{"formula": "(001)-oriented Co5Ga6 surface", "sg": "Immm", "case": "6.0 Å thin film", "xc": "HSE06 hybrid DFT", "calculated bandgap [eV]": 0.00}
{"formula": "Ag2CdGeS4", "sg": "Pmn21", "case": "Mo substituting for Ag, 1 in 8", "xc": "evGW0@r2SCAN", "calculated largest gap near E_F [eV]": 0.781, "calculated energy gap between occupied and unoccupied states [eV]": 0.781, "experiment": "undoped Ag2CdGeS4 (orthorhombic, Pna2_1, Pna21): band gap 2.32 eV"}
{"formula": "(11-20)-oriented RhPd2In6 surface", "sg": "P-3m1", "case": "4.5 Å thin film", "xc": "r2SCAN meta-GGA", "work function φ [eV]": 4.29}
{"formula": "PdCu3Ga3", "sg": "P63/m", "xc": "PET-OMAD-S (machine-learned potential)", "remark": "without LO-TO splitting", "highest phonon wavenumber at q = 0 (without LO–TO splitting) [cm^-1]": 235}
{"formula": "cotunnite HfO2", "sg": "Pnma", "case": "Lu substituting for Hf, 1 in 8", "xc": "DFT (PBEsol)", "remark": "doubtful", "net spin magnetization integrated over the cell [Bohr magnetons]": 0.343, "largest atomic spin magnetic moment [Bohr magnetons]": 0.035}
{"formula": "Hf6Co4Si3Ge3", "sg": "Amm2", "xc": "SevenNet-0 (machine-learned potential)", "K_0 [GPa]": 165}
{"formula": "RuIrO4", "sg": "Cmmm", "xc": "HSE06 hybrid DFT", "electronic density of states near the Fermi level (within about 0.4 eV) [states/eV per atom]": 0.298}
{"formula": "LiLa2RuO6", "sg": "P21/c", "case": "neutral La vacancy, 40-atom cell", "xc": "DFT (PBEsol)", "remark": "not the ground state", "net spin magnetization integrated over the cell [Bohr magnetons]": 9, "largest atomic spin magnetic moment [Bohr magnetons]": 1.183}
{"formula": "TiNiSnS3", "sg": "P21/m", "case": "nanosheet, layer number N = 1", "xc": "vdW-DF2", "cleaving energy [J/m^2]": 0.46}
{"formula": "Cs2Li2SiO4", "sg": "P-1", "xc": "r2SCAN meta-GGA", "formation energy [eV atom⁻¹]": -2.41}
{"formula": "scheelite-type CsTcO4", "sg": "I41/a", "case": "(001) surface, 3.5 Å film", "xc": "DFT (PBEsol)", "surface formation energy [J/m^2]": 0.11}
{"formula": "Cu3Sb", "sg": "Pm-3m", "xc": "r2SCAN meta-GGA", "electronic density of states near the Fermi level (within about 0.4 eV) [states/eV per atom]": 0.282}
{"formula": "(110)-oriented NbV4Mn5 surface", "sg": "P4/mmm", "case": "6.1 Å thin film", "xc": "DFT (PBEsol)", "remark": "doubtful", "work function φ [eV]": 4.74}
{"formula": "TaPt8", "sg": "I4/mmm", "xc": "HSE06 hybrid DFT", "electronic density of states near the Fermi level (within about 0.2 eV) [states/eV per atom]": 0.665}
{"formula": "(001)-oriented CuIn2Sb2 surface", "sg": "P21/c", "case": "5.6 Å thin film", "xc": "rev-vdW-DF2", "work function φ [eV]": 4.07}
{"formula": "(010)-oriented TiBi2 surface", "sg": "Fddd", "case": "10.1 Å thin film", "xc": "HSE06 hybrid DFT", "remark": "doubtful: it includes the strain energy of another functional's geometry", "surface formation energy [J/m^2]": 0.79}
{"formula": "La5Sn2O12", "sg": "C2/m", "case": "neutral O vacancy (V_O) (site 3 of 4), 38-atom simulation cell, with respect to the elemental phases", "xc": "HSE06 hybrid DFT", "remark": "doubtful: it includes the strain energy of another functional's geometry", "defect formation energy [eV]": -1.87}
{"formula": "fluorite-type PtSn2", "sg": "Fm-3m", "case": "Fe substituting for Pt, 1 in 8", "xc": "r2SCAN meta-GGA", "a-axis length [Å]": 6.426, "average bond length at the dopant site (8 nearest neighbors) [Å]": 2.687, "volumetric strain based on volume per atom [%]": -2.495}
{"formula": "Y2Pd4CuGa3", "sg": "C222", "case": "Li incorporated on the Pd sublattice (Li_Pd) (site 2 of 3), site fraction 1/12", "xc": "HSE06 hybrid DFT", "ΔE_sub [eV]": 1.30}
{"formula": "(010)-oriented Ge3SSeTe surface", "sg": "Cm", "case": "7.9 Å thin film", "xc": "HSEsol", "ionization potential [eV]": 5.18}
{"formula": "Ga4AlAsSb4", "sg": "Imm2", "case": "neutral Al-on-Sb antisite (site 1 of 4), 30-atom cell, from the pure elements", "xc": "MACE-MPA-0 (machine-learned potential)", "defect formation energy [eV]": 1.35}
{"formula": "Fe3Ge", "sg": "Fm-3m", "xc": "MGGAC", "largest atomic spin magnetic moment [Bohr magnetons]": 2.704, "experiment": "Fe3Ge (Pm-3m): ordered moment 2.2 μB (for Fe, magnetization and Mossbauer spectroscopy)"}
{"formula": "(110)-oriented BaSrIn surface", "sg": "F-43m", "case": "14.4 Å thin film", "xc": "r2SCAN meta-GGA", "work function φ [eV]": 2.71}
{"formula": "Ta2W3S5Se5", "sg": "Cm", "case": "P incorporated on the Se sublattice (P_Se) (site 1 of 5), site fraction 1/15", "xc": "r2SCAN+D3(BJ)", "electronic density of states near the Fermi level (within about 0.4 eV) [states/eV per atom]": 0.286}
{"formula": "ZrNbTi6Si8", "sg": "P2/m", "case": "neutral Ti vacancy (V_Ti) (site 4 of 4), 32-atom supercell", "xc": "DFT (PBEsol)", "electronic density of states near the Fermi level (within about 0.4 eV) [states/eV per atom]": 0.616}
{"formula": "Ba2RhNi", "sg": "R3m", "xc": "DFT (PBEsol)", "electronic density of states near the Fermi level (within about 0.4 eV) [states/eV per atom]": 0.889, "spin polarization P close to the Fermi level [%]": 2.22, "largest atomic spin magnetic moment [Bohr magnetons]": 0.052}
{"formula": "(010)-oriented ScRh6Ga5 surface", "sg": "Cmmm", "case": "19.2 Å thin film", "xc": "r2SCAN meta-GGA", "mean nearest-neighbor separation [Å]": 2.567, "film thickness t from the outermost nuclear positions [Å]": 17.52, "min. internuclear distance [Å]": 2.521}
{"formula": "NbRu6Al5", "sg": "C2/m", "case": "Pb incorporated on the Al sublattice (Pb_Al) (site 3 of 3), site fraction 1/10", "xc": "HSE06 hybrid DFT", "electronic density of states near the Fermi level (within about 0.4 eV) [states/eV per atom]": 0.380}
{"formula": "HfPdZn4", "sg": "P6/mmm", "case": "neutral N interstitial (N_i), 36-atom simulation cell, with respect to the elemental phases", "xc": "HSE06 hybrid DFT", "remark": "doubtful: it includes the strain energy of another functional's geometry", "defect formation energy [eV]": -0.31}
{"formula": "gamma′-Co3Ta", "case": "Na dopant on a Co site, site fraction 1/24", "xc": "DFT (PBEsol)", "electronic density of states near the Fermi level (within about 0.4 eV) [states/eV per atom]": 1.106, "spin polarization P close to the Fermi level [%]": -3.35, "largest atomic spin magnetic moment [Bohr magnetons]": 0.144}
{"formula": "Y3RuAu2", "sg": "P4/mmm", "case": "(101) surface, 9.9 Å film", "xc": "vdW-DF2", "electronic density of states near the Fermi level (within about 0.2 eV) [states/eV per atom]": 0.780}
{"formula": "(0001)-oriented Ti3W4 surface", "sg": "R-3m", "case": "12.7 Å thin film", "xc": "DFT (PBEsol)", "electronic density of states near the Fermi level (within about 0.2 eV) [states/eV per atom]": 0.964}